Calculated properties

Formula  Symmetry  System  Theory  Remark  Result  lab value
BaGe  Cmcm  +2% uniaxial strain along [100]  DFT-PBE  -  atomic volume 34.1 Å3/atom  unstrained BaGe (Cmcm): volume = 32.45 Å³/atom (diffraction)
Zn5S4Te  I-4m2  +1.5% biaxial strain in the (001) plane  Stillinger-Weber (force field)  -  E(ε) − E(0) 3.960 meV atom⁻¹; average in-plane stress (tensile positive) 1.944 GPa  -
CsCd13  Fm-3c  -  DFT (LDA)  doubtful  electronic DOS in a window of about ±0.4 eV centered on the Fermi energy 0.280 states/eV per atom  -
Ba3ZrPb2O9  P-3m1  -  MACE-MPA-0 (machine-learned potential)  -  VRH shear modulus G 62.67 GPa; Young's modulus E in the Hill approximation 159.6 GPa; single-crystal elastic constant C11 198.7 GPa; single-crystal elastic constant C12 74.85 GPa; single-crystal elastic constant C13 79.53 GPa; single-crystal elastic constant C33 192.6 GPa  -
MgCdZn2O4  P1  -  PBE0  doubtful: it includes the strain energy of another functional's geometry  relative energy vs. Amm2 ordering -6.856 meV atom⁻¹  -
MoSiC2  P63mc  -1% biaxial strain in the (0001) plane  MACE-MPA-0 (machine-learned potential)  -  E(ε) − E(0) 2.122 meV atom⁻¹; average in-plane stress (tensile positive) -2.970 GPa  -
In2ClBr  Amm2  -  PET-OMat-S (machine-learned potential)  without LO-TO splitting  top zone-centre optical mode 111 cm⁻¹  -
Al3AsSb2  Cc  -  DFT-PBE  doubtful: it includes the strain energy of another functional's geometry  E_form -0.25 eV atom⁻¹  -
2H-ZnSe  -  +3% biaxial strain in the (0001) plane, other dimensions held  DFT-PBEsol  without LO-TO splitting  top zone-centre optical mode 201 cm⁻¹  unstrained ZnSe (zincblende, F-43m): highest zone-centre phonon = 207 cm⁻¹ (Raman scattering)
KNbWO6  Imma  -  DFT-PBEsol  without LO-TO splitting  top zone-centre optical mode 943 cm⁻¹  -
K8CrO6  P63cm  -  DFT (r2SCAN)  -  net spin moment 0.13 Bohr magnetons per atom  -
BaTi2FeF11  I4/m  -  PBE+U  -  maximum local spin moment 3.770 μB  -
GaSc5N6  P-6m2  +3% uniaxial strain along [0001]  DFT-PBEsol  -  calculated energy gap 0.97 eV  -
Al4SbN3  Cm  -  DFT (r2SCAN)  -  Sb-site bond length averaged over the 4 nearest neighbours 2.762 Å  -
InGa2AlO6  R3  -  DFT-PBE  -  hole effective mass (harmonic mean over directions) 1.681 m0  -
ZrTiSi4  F222  -0.8% uniaxial strain along [010]  DFT-PBE  -  unit-cell edge length a 4.977 Å; lattice parameter b 8.444 Å; c 8.798 Å; D_calc 4.517 g/cm3; mean NN distance 2.607 Å; distance from titanium to the closest atom in its first coordination shell 2.639 Å  -